DFT results

RaSrSTe (space group R3m, #160) (+1% uniaxial strain along [0001]) was studied in HSE, where its computed smallest direct gap equals 2.947 eV.
Within HSE, PbZnSSe (space group P6$_3$mc, #186) is found to have a computed smallest direct gap of 2.114 eV.
Within rev-vdW-DF2, Ag$_2$LiGaF$_6$ (space group Fm$\bar{3}$m, #225) is found to have a computed smallest direct gap of 2.330 eV.
Within HSE12, Na3TeH (space group Pm-3m) is found to have a computed smallest direct gap of 4.036 eV.
ordered AlP$_{0.5}$As$_{0.25}$Sb$_{0.25}$ (space group Amm2, #38) (+1.5% biaxial strain in the (001) plane) was studied in HSE, where its computed smallest direct gap equals 1.339 eV.
Within DD-r2SCANH, CuGaCl$_4$ (space group I$\bar{4}$, #82) (+2% biaxial strain in the (001) plane, other dimensions held) is found to have a computed smallest direct gap of 5.691 eV.
GaAlBP$_3$ (space group Imm2, #44) (on the lattice of GaAlBAs3) was studied in HSE, where its computed smallest direct gap equals 1.853 eV.
Within N12-SX, scheelite-type yttrium orthovanadate is found to have a computed smallest direct gap of 4.410 eV. When YVO4 (zircon, I41/amd) is measured, the band gap is 3.8 eV (single crystal, optical absorption and reflectance).
Within DD-r2SCANH, Ba$_2$CaO$_3$ (space group Immm, #71) (on the lattice of Ba2SrO3) is found to have a computed smallest direct gap of 4.482 eV.
BaInGeH (space group P3m1, #156) was studied in DD-RSH-CAM, where its computed smallest direct gap equals 0.650 eV.
Within HSE, CsBiSTe (space group R3m, #160) is found to have a computed smallest direct gap of 2.069 eV.
Within B3PW91, CdSiPSb (space group I2$_1$2$_1$2$_1$, #24) (on the lattice of CdSiPAs) is found to have a computed smallest direct gap of 1.491 eV.
wolframite-type scandium tantalate (space group P2/c, #13) was studied in r2SCAN0, where its computed smallest direct gap equals 6.950 eV.
Al$_4$GeHfO$_{10}$ (space group Amm2, #38) (at 5 GPa) was studied in PBEsol0+SOC, where its computed smallest direct gap equals 6.918 eV.
Within r²SCAN, moissanite-6H (silicon carbide) (+0.8% biaxial strain in the (0001) plane) is found to have a computed smallest direct gap of 3.556 eV. Experiment gives unstrained SiC (3C, F-43m) a smallest direct gap of 6.0 eV (298 K).
Within r²SCAN, In2As2STe5 (space group R3m) is found to have a computed smallest direct gap of 0.731 eV.